Crystal & Space group & Case & Theory & Remark & Result & observed \\
\hline
I10In6Pb & P-31c, trigonal & - & HSE06 under pressure (with r2SCAN+rVV10's cells and pressures) & - & HSE06 volume deformation potential of the minimum direct band gap 4.32 eV & - \\
CdCl4Zn & P2/c, monoclinic & - & r2SCAN+rVV10 & - & E_f -1.41 eV per atom & - \\
AlNiSc4Si4 & Amm2, orthorhombic & non-spin-polarized & r2SCAN meta-GGA & - & density 3.74 g/cm^3; cohesive energy of the solid 5.07 eV per atom; DOS at EF 0.49 per eV per atom & - \\
BeGaO6Re & P21, monoclinic & - & a learned potential, harmonic, on a structure that the potential relaxed and DFT didn't & - & minimum optical mode frequency at Γ from a machine-learning force field (MLFF, imaginary modes negative) 45 cm^-1; ω_max(Γ) (MLIP, no LO-TO splitting) 1017 cm^-1; lowest cell-doubling zone-boundary phonon frequency (MLIP, imaginary modes shown as negative) 25 cm^-1; imaginary soft-mode frequency from an ML potential (most negative value, 0 if none) 0 cm^-1; maximum phonon frequency (machine-learning potential) 1022 cm^-1; first moment of the normalised phonon DOS from a machine-learned potential 450 cm^-1 & - \\
Zn2SiO4 (zinc silicate) & I-42d, tetragonal & - & r2SCAN meta-GGA & - & calculated Eg^dir 3.49 eV & Zn2SiO4 (willemite, R-3): band gap 5.4 eV \\
AgPSr & P-6m2, hexagonal & - & HSE06 hybrid DFT & - & magnetic moment 0.00 μ_B/atom & - \\
Rb3TmF6 & Fm-3m & - & r2SCAN meta-GGA & 4f levels left out & calculated band gap 6.72 eV & - \\
Cr6GaGe & Pm-3 & - & r2SCAN meta-GGA & - & shear modulus μ 97 GPa; Young's modulus (Y) 210 GPa & - \\
CrMnB2 & Amm2 & - & r2SCAN meta-GGA & - & largest atomic magnetic moment 2.35 μ_B; saturation magnetization 0.00 T; modulus of the electron spin polarization P(EF) 0.0 %; energy of the lowest non-ferromagnetic order relative to the ferromagnetic state -28 meV per magnetic atom & - \\
FeGe3La & I4mm, tetragonal & non-spin-polarized & r2SCAN meta-GGA & - & E_f -0.42 eV per atom & - \\
Co3FeO6 & R3 & - & DFT (PBE) & - & density 6.27 g/cm^3; cohesive energy of the solid 4.95 eV per atom & - \\
AgC4LiMg & Cm, monoclinic & - & r2SCAN meta-GGA & - & E_f 0.36 eV per atom & - \\
Al3CuTe5 & C2221, orthorhombic & - & r2SCAN+rVV10 & - & magnetic moment 0.00 μ_B/atom & - \\
CoGa2O4 (cobalt gallate) & Imma, orthorhombic & - & r2SCAN+U+rVV10 & - & volume per atom 10.2 Å³ per atom & - \\
PaPt2Sn2 & P21/m, monoclinic & - & r2SCAN meta-GGA & - & largest atomic magnetic moment 0.99 μ_B; saturation magnetization 0.00 T; modulus of the electron spin polarization P(EF) 0.0 %; energy of the lowest non-ferromagnetic order relative to the ferromagnetic state -13 meV per magnetic atom & - \\
AlBiO3 & Cm, monoclinic & gap: HSE06, wavelength: 589, thickness: 500 & r2SCAN with independent particles and HSE06's gap, at 589 nm & - & refractive index at 589 nm (for photon energies below the direct gap) 2.32; refractive-index anisotropy Δn at 589 nm (when below the direct energy gap) 0.183 & - \\
Ag3PS4 (silver thiophosphate) & Pmn21, orthorhombic & - & r2SCAN meta-GGA & - & volume per atom 21.5 Å³ per atom & volume 21.32 Å³/atom (diffraction) \\
Ge2P2S6 & P21/c & - & HSE06 hybrid DFT & - & calculated band gap 2.66 eV & - \\
Br5CsSn2 & I4/mcm, tetragonal & - & HSE06 hybrid DFT & - & calculated Eg^dir 3.30 eV & optical gap 3.3 eV (powder, diffuse reflectance) \\
CsHgPb & I-4, tetragonal & - & r2SCAN meta-GGA & - & density 6.51 g/cm^3; E_compound − E_competing phases 89 meV atom⁻¹; cohesive energy of the solid 1.56 eV per atom & - \\
BiPo2SeY & R3m, rhombohedral & - & optB86b-vdW & - & E_f -0.85 eV per atom & - \\
Pt2Th & Pnma, orthorhombic & - & DFT (PBE) & - & volume per atom 21.4 Å³ per atom & - \\
CsAsF6 & R-3m & - & DFT (PBE) & - & magnetic moment 0.00 μ_B/atom & - \\
CoNi & R-3m, rhombohedral & - & r2SCAN meta-GGA & - & largest atomic magnetic moment 1.96 μ_B; saturation magnetization 1.39 T; modulus of the electron spin polarization P(EF) 73 %; energy of the lowest non-ferromagnetic order relative to the ferromagnetic state 95 meV per magnetic atom & CoNi (Fm-3m): ordered moment 1.8 μB (for Co, neutron diffraction), saturation moment per atom 1.2 μB (extrapolated to 0 K and infinite field, magnetic induction) \\